Computed values

We ran rev-vdW-DF2 on rock-salt LaS (#225) (remark: without LO-TO splitting) and found that its highest phonon wavenumber at q = 0 (without LO–TO splitting) is 264 1/cm. When CdI2-type Se2Zr is calculated with LAK (remark: without LO-TO splitting), the highest phonon wavenumber at q = 0 (without LO–TO splitting) is 245 1/cm. When gadolinium orthoferrite (FeGdO3) is calculated with r2SCAN+D4 (remark: without LO-TO splitting), the highest phonon wavenumber at q = 0 (without LO–TO splitting) is 631 1/cm. In experiments on FeGdO3 (Pnma), the highest zone-centre phonon is 640.5 cm⁻¹ (powder, 80 K, Raman). We ran PET-OMat, harmonic, on a structure that the potential relaxed and DFT didn't on MgO (remark: without LO-TO splitting) and found that its highest phonon wavenumber at q = 0 (without LO–TO splitting) is 370 1/cm. In experiments on it, the highest zone-centre phonon is 396.5 cm⁻¹ (rocksalt, single crystal, 295 K, infrared reflectance). When hetaerolite (Mn2O4Zn) is calculated with PET-OMat, harmonic, on a structure that the potential relaxed and DFT didn't (remark: without LO-TO splitting), the highest phonon wavenumber at q = 0 (without LO–TO splitting) is 627 1/cm. In the lab, Mn2O4Zn (I41/amd) shows a highest zone-centre phonon of 679 cm⁻¹ (tetragonal spinel, ceramic, 300 K, micro-Raman scattering). We ran PBEsol on inverse spinel Fe2MgO4 (#74) (remark: without LO-TO splitting) and found that its highest phonon wavenumber at q = 0 (without LO–TO splitting) is 626 1/cm. When skutterudite As3Co is calculated with LDA (remark: without LO-TO splitting), the highest phonon wavenumber at q = 0 (without LO–TO splitting) is 333 1/cm. When Bi2Nb2O9Sr (#36) is calculated with PBE0 (remark: without LO-TO splitting), the highest phonon wavenumber at q = 0 (without LO–TO splitting) is 906 1/cm. We ran LDA on AgAuTe4 (#13) (remark: without LO-TO splitting) and found that its highest phonon wavenumber at q = 0 (without LO–TO splitting) is 171 1/cm. Measurements on AgAuTe4 (P2/c) find a highest zone-centre phonon of 158 cm⁻¹ (300 K, polarized Raman). When rock-salt PbTe (Fm-3m) is calculated with OFR2 (remark: without LO-TO splitting), the highest phonon wavenumber at q = 0 (without LO–TO splitting) is 39 1/cm. Experiment gives it a highest zone-centre phonon of 25.81 cm⁻¹ (rocksalt, single crystal, 100 K, inelastic neutron scattering). We ran PBE+D3 on Ti2InC (P63/mmc) (remark: without LO-TO splitting) and found that its highest phonon wavenumber at q = 0 (without LO–TO splitting) is 650 1/cm. We ran revTPSS on NdVO4 (I41/amd) (remark: without LO-TO splitting) and found that its highest phonon wavenumber at q = 0 (without LO–TO splitting) is 873 1/cm. Experiment gives NdVO4 (I41/amd) a highest zone-centre phonon of 871 cm⁻¹ (zircon, single crystal, 298 K, A1g, highest Raman-active mode). When InN is calculated with HSE06+D3 (remark: without LO-TO splitting), the highest phonon wavenumber at q = 0 (without LO–TO splitting) is 609 1/cm. In the lab, InN (F-43m) shows a highest zone-centre phonon of 457 cm⁻¹ (film, Raman scattering). We ran rev-vdW-DF2 on wurtzite CdSe (#186) (remark: without LO-TO splitting) and found that its highest phonon wavenumber at q = 0 (without LO–TO splitting) is 179 1/cm. We ran optB86b-vdW on H-phase AlCTi2 (remark: without LO-TO splitting) and found that its highest phonon wavenumber at q = 0 (without LO–TO splitting) is 651 1/cm. We ran r2SCAN+rVV10, harmonic on brucite (H2MgO2) (remark: without LO-TO splitting) and found that its highest phonon wavenumber at q = 0 (without LO–TO splitting) is 3824 1/cm. Experiment gives it a highest zone-centre phonon of 3650 cm⁻¹ (layered 1T brucite type, Raman spectroscopy).